{"formula": "Bi2 O2 S1", "sg": "No. 58", "case": "under an applied pressure of 4.5 GPa", "expt.": "Bi2 O2 S1 (Pnnm): a = 3.874 Å (X-ray diffraction, on the paper's own axes)", "xc": "HSE06", "length of lattice vector a [Å]": 3.776, "lattice parameter b [Å]": 11.74, "c [Å]": 3.775, "crystal density [g/cm³]": 9.562, "mean nearest-neighbour distance [Å]": 2.449, "smallest first-neighbour distance of sulfur [Å]": 3.144}
{"formula": "Mg1 S3 Te3 Zn5", "sg": "No. 156", "xc": "r2SCAN", "length of lattice vector a [Å]": 4.094, "c [Å]": 20.33, "crystal density [g/cm³]": 4.671, "mean nearest-neighbour distance [Å]": 2.446}
{"formula": "InVO4-V", "case": "+2% biaxial strain parallel to (100)", "expt.": "unstrained InVO4 (phase not stated): density 4.61 g/cm³ (crystalline phase)", "xc": "r2SCAN", "length of lattice vector a [Å]": 4.654, "lattice parameter b [Å]": 5.748, "c [Å]": 5.052, "crystal density [g/cm³]": 5.650, "mean nearest-neighbour distance [Å]": 1.846, "smallest first-neighbour distance of indium [Å]": 2.095}
{"formula": "NbW3S3Se5", "sg": "P3m1", "case": "at 1 GPa", "xc": "r²SCAN+D3(BJ)", "length of lattice vector a [Å]": 3.273, "c [Å]": 25.14, "crystal density [g/cm³]": 8.083, "mean nearest-neighbour distance [Å]": 2.491, "smallest first-neighbour distance of tungsten [Å]": 2.419, "largest W–ligand distance in the first coordination shell [Å]": 2.531}
{"formula": "Cd2 Pb1 Se4 Zn1", "sg": "No. 8", "xc": "HSE06", "length of lattice vector a [Å]": 15.49, "lattice parameter b [Å]": 4.293, "c [Å]": 8.152, "crystal density [g/cm³]": 5.786, "mean nearest-neighbour distance [Å]": 2.593, "lattice angle β of the conventional cell [°]": 120.6}
{"formula": "BiSb7O12", "sg": "P1", "xc": "rev-vdW-DF2", "length of lattice vector a [Å]": 5.655, "lattice parameter b [Å]": 7.303, "c [Å]": 8.330, "crystal density [g/cm³]": 6.476, "mean nearest-neighbour distance [Å]": 2.062}
{"formula": "ordered Cd0.375Hg0.25Zn0.375S", "sg": "No. 156", "case": "-1% strain applied along the [0001] axis", "xc": "r2SCAN", "length of lattice vector a [Å]": 4.031, "c [Å]": 26.43, "crystal density [g/cm³]": 5.318, "mean nearest-neighbour distance [Å]": 2.432, "smallest first-neighbour distance of zinc [Å]": 2.314, "largest Zn–ligand distance in the first coordination shell [Å]": 2.424}
{"formula": "ZrRuFeSn", "sg": "F-43m", "xc": "r2SCAN", "length of lattice vector a [Å]": 6.333, "crystal density [g/cm³]": 9.591, "mean nearest-neighbour distance [Å]": 2.742}
{"formula": "Fe1 O6 Sc2 V1", "sg": "No. 146", "xc": "r2SCAN", "length of lattice vector a [Å]": 5.196, "c [Å]": 13.95, "crystal density [g/cm³]": 4.472, "mean nearest-neighbour distance [Å]": 1.985, "smallest first-neighbour distance of oxygen [Å]": 1.958, "largest O–ligand distance in the first coordination shell [Å]": 2.197}
{"formula": "Ba1 O6 Ru1 Sr1 Ti1", "sg": "No. 216", "xc": "r2SCAN", "length of lattice vector a [Å]": 7.916, "crystal density [g/cm³]": 6.292, "mean nearest-neighbour distance [Å]": 2.136, "smallest first-neighbour distance of titanium [Å]": 1.968, "largest Ti–ligand distance in the first coordination shell [Å]": 1.968}
{"formula": "C1 Si3 Sn6", "sg": "No. 119", "case": "under an applied pressure of 4 GPa", "xc": "r2SCAN", "length of lattice vector a [Å]": 4.051, "c [Å]": 30.12, "crystal density [g/cm³]": 5.434, "mean nearest-neighbour distance [Å]": 2.451, "smallest first-neighbour distance of silicon [Å]": 2.381, "largest Si–ligand distance in the first coordination shell [Å]": 2.537}
{"formula": "C28H12F4N4O2S2", "sg": "P-1", "case": "at 1 GPa", "expt.": "C28H12F4N4O2S2 (P-1): a = 7.971, b = 11.72, c = 7.066 Å (single crystal, 298 K, single-crystal X-ray diffraction, on the paper's own axes)", "xc": "HSE06+D3", "length of lattice vector a [Å]": 6.849, "lattice parameter b [Å]": 7.757, "c [Å]": 11.43, "crystal density [g/cm³]": 1.739, "mean nearest-neighbour distance [Å]": 1.235, "smallest first-neighbour distance of fluorine [Å]": 1.326}